Calculations on Au$_{4}$CdInY$_{2}$ in P4/mmm, tetragonal with r2SCAN yield a principal component of the electric field gradient at the cadmium site of -0.13 ×10²¹ V/m², an asymmetry parameter of the electric field gradient at Cd of 0.00, a principal component of the electric field gradient at the indium site of 0.55 ×10²¹ V/m², an asymmetry parameter of the electric field gradient at In of 0.00, an unsigned quadrupole coupling constant (QCC) of In of 10.3 MHz and a frequency of the uppermost In NQR line of 1.71 MHz. Calculations on Cl$_{6}$Li$_{2}$NaNp in R3, rhombohedral with r2SCAN shifted to the HSE06 gap yield an optical absorption edge at 1 μm⁻¹ (direct transitions only) of 5.16 eV, a calculated absorption onset energy minus bandgap of 1.29 eV, an optical absorption edge at 10 μm⁻¹ (direct transitions only) of 5.31 eV, a direct absorption coefficient at 589 nm of 0.00 per μm and a photovoltaic efficiency limit of a 0.5 μm film from direct optical transitions of 0.0 %. Calculations on P$_{2}$Pd$_{8}$Sn in C2/m, monoclinic with r2SCAN yield a density of states at the Fermi energy of 0.38 per eV per atom. With HSE06, we obtain for C$_{12}$H$_{20}$ in P-1, triclinic a calculated bandgap energy of 5.03 eV. With r2SCAN, we obtain for CuGa$_{3}$Hf$_{2}$ in R-3m, rhombohedral a d$_{NN}$(Cu–Ga) of 2.54 Å and a d$_{NN}$(Hf–Ga) of 2.97 Å. With r2SCAN, we obtain for C$_{2}$OY$_{4}$ in Imma, orthorhombic a C$_{11}$ of 198 GPa, a C$_{12}$ of 38.8 GPa, a C$_{13}$ of 59.7 GPa, a C$_{22}$ of 186 GPa, a C$_{23}$ of 75.7 GPa and a C$_{33}$ of 180 GPa. With r2SCAN, we obtain for Ge$_{2}$La$_{5}$Ru in Pbam, orthorhombic a plasma energy of 2.07 eV, a Fermi-surface rms average of v$_{F}$ of 2.32 ×10⁵ m/s, a product of resistivity and mean free path of 29.0 ×10⁻¹⁶ Ω m², a ħω_p,min of 1.92 eV, a Drude plasma energy (maximum over directions) of 2.29 eV and a resistivity scaling figure of merit ρλ for the best axis of 23.4 ×10⁻¹⁶ Ω m². Calculations on Cu$_{2}$Fe$_{7}$Y$_{3}$ in R-3m, rhombohedral with r2SCAN yield a plasma energy of 3.14 eV, a Fermi-surface rms average of v$_{F}$ of 2.87 ×10⁵ m/s, a product of resistivity and mean free path of 18.5 ×10⁻¹⁶ Ω m², a ħω_p,min of 2.97 eV, a Drude plasma energy (maximum over directions) of 3.46 eV and a resistivity scaling figure of merit ρλ for the best axis of 16.7 ×10⁻¹⁶ Ω m². Calculations on Y3SbTe2 in Immm with r2SCAN+rVV10 yield a d$_{NN}$(Y–Sb) of 3.01 Å and a d$_{NN}$(Y–Te) of 3.08 Å. With r2SCAN, we obtain for GaHfTiZn in I-4m2, tetragonal a magnetization M of 0.00 μB per atom. Calculations on GaPt$_{3}$Si$_{4}$Y$_{2}$ in P-4m2, tetragonal with r2SCAN yield a reflection dip wavelength λ$_{dip}$ of 540 nm and a reflectance R(λ$_{dip}$) of 43 %. Calculations on FeKO$_{8}$S$_{2}$ in P-3, trigonal with HSE06 yield a calculated E$_{g}$^dir of 3.73 eV. Calculations on Y2MnCoGe2C in Cm with r2SCAN yield a d$_{NN}$(Co–C) of 1.81 Å, a d$_{NN}$(Mn–C) of 1.86 Å, a d$_{NN}$(Co–Ge) of 2.40 Å, a d$_{NN}$(Mn–Ge) of 2.44 Å and a d$_{NN}$(Y–C) of 2.57 Å. Calculations on O$_{8}$RbTe$_{2}$Y in C2/c, monoclinic with r2SCAN yield an energy above the convex hull of 0.0 meV per atom, a cohesive energy (E$_{coh}$) of 4.54 eV atom⁻¹, a ρ$_{calc}$ of 5.79 g/cm3 and a formation energy E$_{f}$ calculated with spin–orbit coupling (SOC) of -1.846 eV atom⁻¹. With r2SCAN, we obtain for AgBi$_{2}$Mg$_{5}$Rh$_{2}$ in P4/mbm, tetragonal a mean net atomic charge of Mg from Bader analysis of 1.51 e, a mean net atomic charge of Rh from Bader analysis of -2.24 e, a mean net atomic charge of Ag from Bader analysis of -1.87 e and a mean net atomic charge of Bi from Bader analysis of -0.60 e. With r2SCAN, we obtain for La2In3 in P4/mbm a nearest-neighbour In–In distance of 2.91 Å and a d$_{NN}$(La–In) of 3.30 Å. Calculations on Ba2Sr2Pt in C2/m with r2SCAN+rVV10 yield a formation energy per atom of -0.42 eV atom⁻¹. Calculations on Al$_{6}$Ca in P4/nbm, tetragonal with r2SCAN yield a worst-axis ρ$_{0λ}$ of 38.5 ×10⁻¹⁶ Ω m². Calculations on MgO$_{3}$Si perovskite with r2SCAN yield a K/G of 1.45, a longitudinal wave velocity of 11.0 km/s, a transverse wave speed c$_{T}$ of 6.57 km/s, an average sound velocity of 7.27 km/s, a Debye temperature of 1077 K and a κ$_{L}$,min of 3.3 W/m-K. Measurements on it find a longitudinal speed of sound of 10.94 km/s (perovskite, 298 K), a transverse speed of sound of 6.69 km/s (perovskite, 298 K, isotropic average), a mean speed of sound of 7.272 km/s (300 K, Debye average from Brillouin data of Yeganeh-Haeri) and a Debye temperature of 1094 K (perovskite, from elastic constants, from room-temperature mean sound velocity). With r2SCAN+rVV10, we obtain for Cs4CeSm3S8 in R-3m a total magnetization excluding the 4f moments of samarium of 1 μB per formula unit and a μ$_{0M}$ excluding Sm 4f moments of 0.024 T. With r2SCAN, we obtain for CMg$_{2}$Sc$_{2}$ in R-3m, rhombohedral a logarithmic derivative of the magnetic moment with respect to volume of 0.65 and a bulk modulus −V(∂P/∂V) of 58.5 GPa. Calculations on Ga$_{2}$La$_{2}$SrZn$_{2}$ in R-3m, rhombohedral with r2SCAN yield a small-sphere absorption in water over the 400–700 nm range of 13 μm²/μm³ and a small-sphere absorption in water over the 700–1350 nm range of 3.5 μm²/μm³. Calculations on CuIn$_{5}$La$_{6}$ in Cmmm, orthorhombic with r2SCAN yield a d$_{NN}$(La–Cu) of 3.28 Å and a d$_{NN}$(La–In) of 3.35 Å. With r2SCAN+rVV10, we obtain for IrS$_{4}$Sb in C2/m, monoclinic a C$_{46}$ of -22.4 GPa. With r2SCAN+U, we obtain for Al$_{2}$CeO$_{6}$Yb in Imm2, orthorhombic a magnetization M of 0.00 μB per atom. With r2SCAN, we obtain for Al$_{3}$Cu$_{4}$InLa$_{2}$ in P-4m2, tetragonal a small-sphere absorption in water over the 400–700 nm range of 23 μm²/μm³ and a small-sphere absorption in water over the 700–1350 nm range of 6.6 μm²/μm³. Calculations on K$_{2}$Li$_{2}$Te$_{4}$U in C2/m, monoclinic with r2SCAN+rVV10 yield a b-axis hole effective mass of 1.2 m_0, a m$_{h}$* (13° from c) of 12 m_0 and an effective mass of holes at 13° to the bc-plane normal of 29 m_0. With HSE06, we obtain for CaF$_{2}$ in P4$_{2}$/mnm, tetragonal a calculated bandgap energy of 8.98 eV. As measured, CaF2 (Fm-3m) has a band gap of 12.5 eV. With r2SCAN, we obtain for As$_{2}$BeNaZn in C2/m, monoclinic a calculated E$_{g}$^dir of 0.88 eV. With r2SCAN+rVV10, we obtain for Br$_{6}$CaPu$_{2}$ in C2/m, monoclinic an energy above the convex hull of 12 meV per atom, a cohesive energy (E$_{coh}$) of 4.02 eV atom⁻¹, a ρ$_{calc}$ of 5.80 g/cm3 and a formation energy E$_{f}$ calculated with spin–orbit coupling (SOC) of -1.889 eV atom⁻¹. Calculations on Co$_{4}$ScSn in F-43m, cubic with r2SCAN yield a nearest-neighbour Co–Co distance of 2.43 Å, a d$_{NN}$(Sc–Co) of 2.87 Å and a d$_{NN}$(Co–Sn) of 2.88 Å. With r2SCAN, we obtain for MoSnTi in I4/mmm, tetragonal an unsigned quadrupole coupling constant (QCC) of Mo of 2.71 MHz, a frequency of the uppermost Mo NQR line of 0.814 MHz, a principal component of the electric field gradient at the tin site of -2.26 ×10²¹ V/m² and an asymmetry parameter of the electric field gradient at Sn of 0.00.